Computed values

PET-OMat-S+D3(BJ) (machine-learned potential) run on monoclinic Cd2MgSSe2 [Cm] finished: compression modulus = 52 GPa
PET-MAD-S 1.6 (machine-learned potential) run on Nb [Im-3m] finished: compression modulus = 107 GPa; vs lab value: bulk modulus = 171.8 GPa (single crystal, from measured elastic constants)
PET-MAD-S 1.6 (machine-learned potential) run on Mg4SeSTe2 [P1] finished: compression modulus = 43 GPa
PET-OMat-S (machine-learned potential) run on rhombohedral Pd6Ba2GeAs [R-3m] finished: compression modulus = 81 GPa
GGA-PBEsol run on cubic Hf3MgN4 [Pm-3m] finished: compression modulus = 259 GPa
MACE-MPA-0 (machine-learned potential) run on tetragonal YSb2O4Cl [P4/mmm] finished: compression modulus = 82 GPa
EAM (force field) run on monoclinic Pt3Co2 [C2/m] finished: compression modulus = 259 GPa
PET-OMat-S (machine-learned potential) run on tetragonal CoRhCaP2 [I-4m2] finished: compression modulus = 112 GPa
PET-OMat-S (machine-learned potential) run on CaAgAuSiTe3Se [P1] finished: compression modulus = 16 GPa
rev-vdW-DF2 run on rhombohedral FeCl2 [R-3m] finished: compression modulus = 28 GPa; vs lab value: bulk modulus = 35.3 GPa
PET-MAD-S 1.6 (machine-learned potential) run on rhombohedral Al5In2P4As3 [R3m] finished: compression modulus = 70 GPa
PET-OMat-S (machine-learned potential) run on trigonal MoNb3C2N2 [P3m1] finished: compression modulus = 304 GPa
SevenNet-l3i5 (machine-learned potential) run on Co5PdCu2 [R3m] finished: compression modulus = 192 GPa
PET-OMat-S (machine-learned potential) run on orthorhombic SnNa2Br4 [Cmmm] finished: compression modulus = 11 GPa
GGA-PBEsol run on tetragonal Ca2OPo [P4/nmm] finished: compression modulus = 52 GPa
SevenNet-l3i5 (machine-learned potential) run on TaRhCu2 [Pmmn] finished: compression modulus = 186 GPa
optB88-vdW run on TaP [Fm-3m] finished: compression modulus = 181 GPa; vs lab value: TaP (I41md): bulk modulus = 225 GPa (synchrotron XRD in a diamond anvil cell)
SevenNet-0 (machine-learned potential) run on tetragonal RhIn2 [I4/mcm] finished: compression modulus = 98 GPa
SevenNet-l3i5 (machine-learned potential) run on BaCaMo2O8 [I-4] finished: compression modulus = 61 GPa
SevenNet-0 (machine-learned potential) run on cubic IrRe3 [Pm-3m], on the lattice of Mn3Ir finished: compression modulus = 1032 GPa
PET-MAD-S 1.6 (machine-learned potential) run on monoclinic Al7P2N3Sb2 [Cm] finished: compression modulus = 102 GPa
GGA-PBEsol run on monoclinic Zn4Pt4MgLi3 [Cm] finished: compression modulus = 119 GPa
PET-MAD-S 1.6 (machine-learned potential) run on cubic PtTe2 [Pa-3] finished: compression modulus = 87 GPa
SevenNet-l3i5 (machine-learned potential) run on Re5Ga [Cmmm] finished: compression modulus = 302 GPa